Within r2SCAN, cubic Heusler Ni$_2$MnGa is found to have a ΔH$_f$ of -0.4 eV atom⁻¹. When Ni2MnGa (Fm-3m) is measured, the formation enthalpy is -119.2 kJ/mol (298 K, direct reaction calorimetry). AgNb$_3$O$_8$ [P2$_1$/c] was studied in r2SCAN, where its ΔH$_f$ equals -2.6 eV atom⁻¹. K$_3$PaV$_2$S$_6$ [C2/m] was studied in r2SCAN, where its ΔH$_f$ equals -1.6 eV atom⁻¹. Within r2SCAN, SrYAgIn [F-43m] is found to have a ΔH$_f$ of -0.4 eV atom⁻¹. IO2 [P21/c] was studied in r²SCAN+rVV10, where its ΔH$_f$ equals -0.3 eV atom⁻¹. Within r2SCAN, MgPd$_2$Ag$_2$ [C2/m] is found to have a ΔH$_f$ of -0.3 eV atom⁻¹. Within r2SCAN, EuY$_2$TaO$_7$ [Cmcm] is found to have a ΔH$_f$ of -3.6 eV atom⁻¹. Fr$_2$AgCmF$_6$ [Fm-3m] was studied in r2SCAN, where its ΔH$_f$ equals -3.1 eV atom⁻¹. Within r2SCAN, BaPbCr$_2$O$_8$ [C2/m] is found to have a ΔH$_f$ of -2.1 eV atom⁻¹. LiPtF$_5$ [C2/c] was studied in r2SCAN, where its ΔH$_f$ equals -2.0 eV atom⁻¹. Within r2SCAN, Rb$_2$KRuO$_4$ [C2] is found to have a ΔH$_f$ of -1.4 eV atom⁻¹. Sr$_2$BiVO$_6$ [Cmc2$_1$] was studied in r2SCAN, where its ΔH$_f$ equals -2.7 eV atom⁻¹. Within r2SCAN, Rb$_4$Be$_3$O$_5$ [C2/c] is found to have a ΔH$_f$ of -2.2 eV atom⁻¹. Within r²SCAN+U+rVV10, SrAg2NiCl8 [P2/m] is found to have a ΔH$_f$ of -1.1 eV atom⁻¹. Within r²SCAN+U, CaCr$_3$(BO$_3$)$_4$ [R32] is found to have a ΔH$_f$ of -2.6 eV atom⁻¹. RbCO$_2$F [P2$_1$/m] was studied in r2SCAN, where its ΔH$_f$ equals -2.0 eV atom⁻¹. Within r2SCAN, Ba$_8$RhPtAg$_2$ [P2/m] is found to have a ΔH$_f$ of -0.3 eV atom⁻¹. CaAuSb [P6$_3$/mmc] was studied in r2SCAN, where its ΔH$_f$ equals -0.9 eV atom⁻¹. Within r²SCAN+rVV10, Ac(OH)$_2$I [P2$_1$/m] is found to have a ΔH$_f$ of -2.2 eV atom⁻¹. Li$_2$AmSiO$_4$ [I-42m] was studied in r2SCAN, where its ΔH$_f$ equals -2.8 eV atom⁻¹. CsLa(SeO$_3$)$_2$ [C2/c] was studied in r2SCAN, where its ΔH$_f$ equals -1.9 eV atom⁻¹. Ba3LaMn2O8 [Amm2] was studied in r²SCAN+U, where its ΔH$_f$ equals -2.8 eV atom⁻¹. Ca$_3$TeS$_2$ [P-3m1] was studied in r²SCAN+rVV10, where its ΔH$_f$ equals -2.3 eV atom⁻¹. K$_2$Ti(OH)$_6$ [R-3] was studied in r²SCAN+rVV10, where its ΔH$_f$ equals -1.7 eV atom⁻¹.